Ti2Te (C2/m) was studied in PBEsol, where its unit cell dimension a equals 14.09 Å, its cell parameter along the b axis equals 3.552 Å, its c lattice constant equals 9.409 Å, its D<sub>calc</sub> equals 6.300 g/cm3, its mean nearest-neighbour (NN) spacing equals 2.735 Å and its lattice angle β of the conventional cell equals 90.77 deg.
C<sub>18</sub>H<sub>16</sub>O<sub>4</sub>S<sub>2</sub> (P2<sub>1</sub>/c) (at 4 GPa) was studied in HSE06+D3, where its unit cell dimension a equals 11.38 Å, its cell parameter along the b axis equals 8.035 Å, its c lattice constant equals 7.431 Å, its D<sub>calc</sub> equals 1.790 g/cm3, its mean nearest-neighbour (NN) spacing equals 1.213 Å and its d<sub>min</sub>(O–first shell) equals 1.346 Å. When C18H16O4S2 (P21/c) is measured, a = 12.164, b = 8.759, c = 7.875 Å (single crystal, 293 K, single-crystal diffraction, on the paper's own axes).
Within r2SCAN, NbAl<sub>6</sub> (C2/m) (-1.6% uniaxial strain along [001]) is found to have a unit cell dimension a of 9.586 Å, a cell parameter along the b axis of 2.850 Å, a c lattice constant of 8.421 Å, a D<sub>calc</sub> of 3.729 g/cm3, a mean nearest-neighbour (NN) spacing of 2.762 Å and a d<sub>min</sub>(Nb–first shell) of 2.780 Å.
Within r2SCAN, BaCaTi<sub>2</sub>O<sub>6</sub> (Amm2) (+1.5% biaxial strain in the (010) plane) is found to have a unit cell dimension a of 7.935 Å, a cell parameter along the b axis of 5.539 Å, a c lattice constant of 5.701 Å, a D<sub>calc</sub> of 4.892 g/cm3, a mean nearest-neighbour (NN) spacing of 2.036 Å and a d<sub>min</sub>(Ca–first shell) of 2.430 Å.
Within r2SCAN, ZrRh<sub>4</sub>Ga<sub>3</sub> (R-3m) (+1% biaxial strain in the (0001) plane) is found to have a unit cell dimension a of 4.402 Å, a c lattice constant of 21.05 Å, a D<sub>calc</sub> of 10.04 g/cm3, a mean nearest-neighbour (NN) spacing of 2.569 Å, a d<sub>min</sub>(Zr–first shell) of 2.705 Å and a first-shell Zr bond distance (max.) of 3.068 Å.
Within HSE06, Rb<sub>2</sub>SiH<sub>6</sub> (Fm-3m) is found to have a unit cell dimension a of 8.148 Å, a D<sub>calc</sub> of 2.518 g/cm3, a mean nearest-neighbour (NN) spacing of 1.896 Å, a d<sub>min</sub>(Rb–first shell) of 2.913 Å and a first-shell Rb bond distance (max.) of 2.913 Å. Experimentally, it has a = 8.157 Å (powder X-ray diffraction).
HfZr<sub>7</sub> (Immm) (-1.2% biaxial strain in the (100) plane) was studied in r2SCAN, where its unit cell dimension a equals 3.156 Å, its cell parameter along the b axis equals 9.801 Å, its c lattice constant equals 11.72 Å, its D<sub>calc</sub> equals 7.483 g/cm3, its mean nearest-neighbour (NN) spacing equals 2.926 Å and its d<sub>min</sub>(Zr–first shell) equals 2.874 Å.
Cu2DySi2 (I4/mmm) was studied in PBEsol, where its unit cell dimension a equals 3.925 Å, its c lattice constant equals 9.934 Å, its D<sub>calc</sub> equals 7.504 g/cm3, its mean nearest-neighbour (NN) spacing equals 2.482 Å, its d<sub>min</sub>(Cu–first shell) equals 2.362 Å and its first-shell Cu bond distance (max.) equals 2.362 Å. In experiments on it, a = 3.965, c = 9.962 Å (ThCr2Si2 type, powder, 300 K, X-ray diffraction).
Within PBEsol, Mg<sub>3</sub>Zn<sub>2</sub>Se<sub>2</sub>Te<sub>3</sub> (Imm2) is found to have a unit cell dimension a of 4.291 Å, a cell parameter along the b axis of 4.316 Å, a c lattice constant of 30.74 Å, a D<sub>calc</sub> of 4.343 g/cm3 and a mean nearest-neighbour (NN) spacing of 2.622 Å.
Within r2SCAN, Sc<sub>4</sub>GeSe<sub>3</sub> (Fmmm) is found to have a unit cell dimension a of 7.736 Å, a cell parameter along the b axis of 7.739 Å, a c lattice constant of 11.03 Å, a D<sub>calc</sub> of 4.924 g/cm3 and a mean nearest-neighbour (NN) spacing of 2.702 Å.
FeCo<sub>8</sub> (I4/mmm) was studied in PBEsol, where its unit cell dimension a equals 7.382 Å, its c lattice constant equals 3.473 Å, its D<sub>calc</sub> equals 9.253 g/cm3, its mean nearest-neighbour (NN) spacing equals 2.430 Å, its d<sub>min</sub>(Co–first shell) equals 2.423 Å and its first-shell Co bond distance (max.) equals 2.494 Å.
Pt<sub>5</sub>S<sub>3</sub>Se<sub>6</sub>Te (P3m1) (+0.75% biaxial strain in the (0001) plane) was studied in r²SCAN+D3(BJ), where its unit cell dimension a equals 3.741 Å, its c lattice constant equals 25.23 Å, its D<sub>calc</sub> equals 9.087 g/cm3, its mean nearest-neighbour (NN) spacing equals 2.495 Å, its d<sub>min</sub>(S–first shell) equals 2.447 Å and its first-shell S bond distance (max.) equals 2.469 Å.
Within HSE06+D3, C7H4Cl2O (P21) is found to have a unit cell dimension a of 3.887 Å, a cell parameter along the b axis of 14.92 Å, a c lattice constant of 6.194 Å, a D<sub>calc</sub> of 1.618 g/cm3, a mean nearest-neighbour (NN) spacing of 1.250 Å and a lattice angle β of the conventional cell of 90.53 deg. Experimentally, it has a = 3.809, b = 14.889, c = 6.201 Å (single crystal, 120 K, single-crystal X-ray diffraction, on the paper's own axes).
Within r2SCAN, Zr<sub>3</sub>Ti<sub>3</sub>Ir<sub>2</sub> (R32) is found to have a unit cell dimension a of 7.508 Å, a c lattice constant of 8.734 Å, a D<sub>calc</sub> of 9.368 g/cm3 and a mean nearest-neighbour (NN) spacing of 2.655 Å.
B6NP5 (Pmm2) (+1.5% biaxial strain in the (001) plane) was studied in HSE06, where its unit cell dimension a equals 3.150 Å, its cell parameter along the b axis equals 9.461 Å, its c lattice constant equals 4.339 Å, its D<sub>calc</sub> equals 3.002 g/cm3, its mean nearest-neighbour (NN) spacing equals 1.841 Å and its d<sub>min</sub>(B–first shell) equals 1.606 Å.
Within PBEsol, Ag<sub>2</sub>Cu<sub>4</sub>Ni<sub>3</sub>Sn<sub>3</sub> (P3m1) is found to have a unit cell dimension a of 4.310 Å, a c lattice constant of 10.66 Å, a D<sub>calc</sub> of 9.706 g/cm3 and a mean nearest-neighbour (NN) spacing of 2.555 Å.
C<sub>4</sub>Cl<sub>4</sub>S<sub>3</sub> (P-1) was studied in HSE06+D3, where its unit cell dimension a equals 7.874 Å, its cell parameter along the b axis equals 8.061 Å, its c lattice constant equals 8.760 Å, its D<sub>calc</sub> equals 1.908 g/cm3, its mean nearest-neighbour (NN) spacing equals 1.645 Å and its d<sub>min</sub>(Cl–first shell) equals 1.682 Å.
Within r2SCAN, Cu<sub>2</sub>FeAlO<sub>4</sub> (P-3m1) (remark: doubtful: the run may have ended in a false, metastable or unconverged electronic or spin state) is found to have a unit cell dimension a of 2.862 Å, a c lattice constant of 11.32 Å, a D<sub>calc</sub> of 5.665 g/cm3 and a mean nearest-neighbour (NN) spacing of 1.867 Å.
Within r2SCAN, Sn<sub>4</sub>GeSi<sub>7</sub> (P3m1) is found to have a unit cell dimension a of 4.099 Å, a c lattice constant of 20.41 Å, a D<sub>calc</sub> of 4.160 g/cm3 and a mean nearest-neighbour (NN) spacing of 2.477 Å.
C2H8CoN2O4Te2 (P21/c) (at 8 GPa) was studied in r²SCAN+rVV10, where its unit cell dimension a equals 7.248 Å, its cell parameter along the b axis equals 9.336 Å, its c lattice constant equals 5.979 Å, its D<sub>calc</sub> equals 3.693 g/cm3, its mean nearest-neighbour (NN) spacing equals 1.175 Å and its mean Co-site bond distance (CN = 6) equals 2.054 Å.
Hf4ZrTiS2Se10 (P1) (+2% biaxial strain in the (001) plane) was studied in r²SCAN+D3(BJ), where its unit cell dimension a equals 7.291 Å, its cell parameter along the b axis equals 7.562 Å, its c lattice constant equals 9.586 Å, its D<sub>calc</sub> equals 6.306 g/cm3, its mean nearest-neighbour (NN) spacing equals 2.591 Å and its d<sub>min</sub>(Zr–first shell) equals 2.663 Å.
ZrMoWO<sub>8</sub> (Cm) (-1.5% uniaxial strain along [010]) was studied in PBEsol, where its unit cell dimension a equals 9.764 Å, its cell parameter along the b axis equals 5.929 Å, its c lattice constant equals 6.431 Å, its D<sub>calc</sub> equals 4.520 g/cm3, its mean nearest-neighbour (NN) spacing equals 1.809 Å and its d<sub>min</sub>(O–first shell) equals 1.760 Å.
Cu<sub>5</sub>AuAg<sub>2</sub>In<sub>6</sub>Sn<sub>2</sub> (Fmm2) (+2.4% biaxial strain in the (010) plane) was studied in r2SCAN, where its unit cell dimension a equals 7.393 Å, its cell parameter along the b axis equals 8.232 Å, its c lattice constant equals 20.52 Å, its D<sub>calc</sub> equals 8.812 g/cm3, its mean nearest-neighbour (NN) spacing equals 2.680 Å and its d<sub>min</sub>(Ag–first shell) equals 2.678 Å.
MnAl2Ge (Cmcm) (-3% biaxial strain in the (010) plane) was studied in PBEsol, where its unit cell dimension a equals 3.709 Å, its cell parameter along the b axis equals 7.923 Å, its c lattice constant equals 7.644 Å, its D<sub>calc</sub> equals 5.367 g/cm3, its mean nearest-neighbour (NN) spacing equals 2.435 Å and its d<sub>min</sub>(Al–first shell) equals 2.480 Å.